With HISS, we obtain for Cs2I4S (I4/mmm) a computed band gap of 2.9 eV.
With HSEsol, we obtain for F2IK (P6_3/mmc) (-1.5% biaxial strain in the (10-10) plane) a volume of 25 Å³ per atom.
With r2SCAN+SOC, we obtain for AlZr2 (I4/mcm) (on the lattice of Zr2Si) a computed band gap of 0.0 eV. Measurements on unstrained AlZr2 (phase not stated) find a band gap of 0 eV (metallic, no gap).
With r²SCAN, we obtain for Ba3O6Sc2 (I4/mmm) a mean electron effective mass of 1.09 electron masses.
With PBEsol, we obtain for ZnTe (F-43m) (+1.5% shear strain between [001] and [110]) (remark: doubtful) a static dielectric constant of 12. Measurements on unstrained ZnTe (F-43m) find a static permittivity of 10.1.
With r2SCAN+D3(BJ), we obtain for C4O6 (P2_1/c) (remark: doubtful) a lattice constant a of 4.740 Å and a lattice constant c of 9.126 Å.
With PET-OMAD-S (machine-learned potential), we obtain for N2OTi2 (Cmc2_1) a lowest optical phonon at the zone centre (negative if imaginary) of 125.0 cm⁻¹, a mean lattice thermal conductivity at 300 K of 8.107 W/(m K) and a mean lattice thermal conductivity at 300 K with a single isotope of each element of 8.143 W/(m K).
Calculations on Hf2N2Zr (R-3m) with PBEsol yield a resistivity at 300 K of 42 μΩ cm.
Calculations on RbNa2Bi (Fm-3m) with LC-ωPBE yield a computed smallest direct gap of 4.037 eV.
With r2SCAN+SOC, we obtain for LaMgZn2 (Amm2) a density of states within about 0.2 eV of the Fermi level of 0.489 states/eV per atom and a mean Fermi velocity of 3.926 10⁵ m/s.
Calculations on L12 Pt3Ti (-2% uniaxial strain along [111]) with r²SCAN yield a density of states within about 0.2 eV of the Fermi level of 0.366 states/eV per atom, a mean Fermi velocity of 2.757 10⁵ m/s, an energy relative to the unstrained cell of 7.255 meV/atom and a uniaxial stress, positive in tension of -7.767 GPa.
Calculations on ZrTi3Te8 (R-3m) with r2SCAN+D3(BJ) yield a volume of 29 Å³ per atom.
With PBEsol, we obtain for As2Ga4InSb3 (R3m) a formation energy of -0.1 eV per atom.
With HSE06, we obtain for HfLi2N2 (P-3m1) a computed band gap of 3.0 eV.
Calculations on CNH6F (R3m) (+1.5% biaxial strain in the (0001) plane) with HSE06+D3 (remark: doubtful: two programs disagree under rVV10) yield a lattice constant c of 13.09 Å.
With HSE06, we obtain for orthorhombic InS (Pnnm) a computed band gap of 1.6 eV. In experiments on it, the band gap is 1.9 eV (single crystal, 300 K, optical measurements).